DFT results

Compound & Symmetry & System & Method & Remark & Result & experimental value \\
\hline
FeAsF$_{6}$ & No. 148 & - & MACE-MPA-0 (machine-learned potential) & not the ground state; doubtful: it relaxed to a cell whose proportions differ from the given one's by over 8% & single-crystal elastic constant C44 65.30 GPa; ν (Hill average) 0.275; speed of sound (longitudinal, polycrystalline) 6.401 km/s; polycrystalline transverse sound velocity 3.567 km/s; θ$_{D}$^el 466.1 K & - \\
Cu$_{2}$MgSiS$_{2}$Te$_{2}$ & No. 42 & - & HSE12+SOC & - & mean atomic volume 23 Å^3/atom & - \\
KInP$_{2}$S$_{6}$ & No. 44 & - & DFT-PBEsol & - & electron effective mass 0.57 m0 & - \\
ordered Ba$_{2.5}$Sr$_{0.5}$Zn & No. 139 & - & PET-MAD-S 1.6 (machine-learned potential) & - & bulk elastic modulus 13 GPa & - \\
ordered Mg$_{0.5}$Hg$_{0.5}$Se & No. 122 & - & DFT-HSE06 & - & theoretical band gap 1.7 eV & - \\
Y4Te3SeS3 & C2 & - & DFT-PBEsol & without LO-TO splitting & maximum zone-center phonon frequency (no LO-TO splitting) 316 1/cm & - \\
CuIn & No. 194 & -1.5% uniaxial strain along [1-100] & DFT-r2SCAN & - & lattice parameter a 4.141 Å; crystal density 7.986 g/cc; average nearest-neighbour interatomic distance 2.584 Å; longest Cu bond length in the first coordination shell 2.705 Å; average transverse strain 0.617 % & - \\
ordered Mg$_{0.25}$Cd$_{0.5}$Zn$_{0.25}$O & No. 160 & +5.4% shear strain between [0001] and [11-20] & DFT-PBEsol & - & ΔE vs. the undeformed cell 1.900 meV per atom; stress in shear 0.822 GPa & - \\
ruarsite (RuAsS) & P21/c & - & DFT-r2SCAN & - & crystal density 7.089 g/cc; average nearest-neighbour interatomic distance 2.333 Å; lattice parameter a 5.924 Å; b lattice parameter 5.911 Å; c 5.969 Å; conventional unit-cell parameter β 111.1 ° & density = 7.08 g/cm³ (ruarsite), a = 5.945, b = 5.92, c = 6.025 Å (X-ray powder diffractometry, on the paper's own axes) \\
Na$_{2}$LiI$_{3}$Br$_{6}$ & No. 12 & - & DFT-PBEsol & - & avg. distance from Na to its 6 NNs 2.978 Å; avg. distance from Li to its 6 NNs 2.735 Å & - \\
In2B3P4As & R3m & - & DFT-PBEsol & - & E$_{form}$ 0.1 eV per atom & - \\
BaZrN$_{2}$ & No. 122 & - & DFT-HSE06 & - & E$_{form}$ -1.3 eV per atom & - \\